Calculated properties

Compound  Space group  System  Theory  Average volume per atom [Å³/atom]  measured
tetradymite-type Sb2SeTe2  R-3m  +2% biaxial strain in the (0001) plane  PBE+D3(BJ)  30.2  unstrained Sb2SeTe2 (R-3m): volume 30.32 Å³/atom (302 K, diffraction)